First-principles data

Compound; Space group; Case; Method; Remark; Result; experimental value
Nb7V3; C2/m; -; DFT (PBEsol); -; bulk modulus 182 GPa; -
CdCu3HfO6; R3m; -; DFT (PBEsol); -; net moment 0.24 μB/atom; -
O3SeZn4; I-42m; keeping the Zn4O3S lattice; r2SCAN meta-GGA; -; calculated band gap 1.06 eV; -
AlCl4GaHg2; Cm; -; r2SCAN meta-GGA; -; "transverse speed of sound in a polycrystal 0.970 km/s; elastic Debye temperature 104.9 K"; -
post-aragonite CCaO3; -; -; r2SCAN meta-GGA; -; calculated smallest direct gap 5.064 eV; -
tetragonal STl; I4/mcm; -; MACE-MPA-0 (machine-learned potential); -; volume 28.1 Å³/atom; volume 25.76 Å³/atom (diffraction)
EuPd5; F-43m; -; DFT (PBEsol); -; energy of formation -0.36 eV/atom; -
Ba4CdMg3; P4/mmm; -; PET-OMAD-S (machine-learned potential); -; lowest optical phonon at the zone centre (negative if imaginary) 36.73 cm⁻¹; -
UHf2O6; C2/m; -; PBEsol+U; -; net moment 0.22 μB/atom; -
C2F6Hg2O6S2; P-1; at 1.5 GPa; rVV10; doubtful; hole mass (harmonic mean over directions) 4.720 m_e; -
C14H18Ag2Cl4As2; C2/m; -; SCAN+rVV10; doubtful: it includes the strain energy of another functional's geometry; energy of formation -0.09 eV/atom; -
Ba5Bi2OTe; P4/mmm; -; r2SCAN meta-GGA; -; mean electron mass 0.25 m_e; -
Al4InIr5; P4/mmm; -; PET-OMAD-S (machine-learned potential); -; "elastic constant C44 98.31 GPa; Poisson's ratio (Hill average) 0.310; longitudinal speed of sound in a polycrystal 4.887 km/s; transverse speed of sound in a polycrystal 2.563 km/s; elastic Debye temperature 353.8 K"; -
Al7As6GaP2; Pm; biaxially strained by +2% in the (100) plane, cell otherwise fixed; HSE06 hybrid DFT; -; calculated band gap 2.05 eV; -
Cd3SbBr3; Pm-3m; -3.6% biaxial strain in the (111) plane, other dimensions held; r2SCAN meta-GGA; -; "reflectance at 589 nm 25.55 %; refractive index at 589 nm 2.833; extinction coefficient at 589 nm 0.727; refractive index at 193 nm 1.521; extinction coefficient at 193 nm 1.340"; -
SrRu2SiP; I4mm; -; r2SCAN meta-GGA; -; density of states within about 0.2 eV of the Fermi level 0.427 states/eV per atom; -
Au2Mg3Zn; Cmmm; -; r2SCAN meta-GGA; -; energy of formation -0.46 eV/atom; -
Al2CaS4; I422; ε_[100] = +1.6%, uniaxial; r2SCAN meta-GGA; doubtful; mean electron mass 0.72 m_e; -
MgLa2VO6; R-3; -; MS-B86bl; -; largest spin moment on one atom 0.939 μB; -
O6RuTaTi; P4_2nm; -; DFT (PBEsol); -; net moment 0.11 μB/atom; -
In3Pt4Sn; I4/mmm; -; DFT (PBEsol); -; lowest optical phonon at the zone centre (negative if imaginary) 40.94 cm⁻¹; -
GaMn5; Cmmm; -; DFT-LDA; -; "density of states within about 0.2 eV of the Fermi level 1.159 states/eV per atom; spin polarisation near the Fermi level 35.86 %; largest spin moment on one atom 2.285 μB"; -
LaIrZn; P-62m; -; DFT (PBEsol); -; energy of formation -0.55 eV/atom; -
Al4CaN8SrZn4; P1; -; DFT (PBEsol); -; "density 4.781 g/cm³; mean distance to the nearest neighbour 1.977 Å; lattice constant a 5.913 Å; lattice constant b 5.992 Å; lattice constant c 6.440 Å; mean distance from the Zn site to its 4 nearest neighbours 2.071 Å"; -
CsHg2InTe4; I222; -; TM; -; hole mass (harmonic mean over directions) 0.765 m_e; -
PtAgF6; R-3; +3% uniaxial strain along [1-100]; r2SCAN meta-GGA; -; "lattice constant c 14.57 Å; density 6.320 g/cm³; mean distance to the nearest neighbour 1.975 Å; shortest distance from F to its first shell of neighbours 1.934 Å; longest distance from F to its first shell of neighbours 1.937 Å; mean transverse strain -1.089 %"; -
AgCo9Sn2; P-3m1; -; MACE-MPA-0 (machine-learned potential); -; "shear modulus (Hill average) 29.87 GPa; Young's modulus (Hill average) 84.74 GPa; elastic constant C11 257.0 GPa; elastic constant C12 142.5 GPa; elastic constant C13 122.7 GPa; elastic constant C33 267.5 GPa"; -
C3H5NSe2; P-1; -; rVV10; doubtful; mean electron mass 1.62 m_e; -
Co3Ge2Ni3Si4; Pm; under 16 GPa pressure; DFT (PBEsol); doubtful: the average over energy may be far from the value at the Fermi level itself, and can even change the other way; density of states within about 0.4 eV of the Fermi level 0.464 states/eV per atom; -
Ga3Pt5; Pbam; -; rMS-RPBEl; -; density of states within about 0.4 eV of the Fermi level 0.294 states/eV per atom; -
CsPZn; P-6m2; -; DFT (PBEsol); -; bulk modulus 39 GPa; -
Al2FeIr2MnTi2; P-4m2; -; MS0; -; energy of formation -0.87 eV/atom; -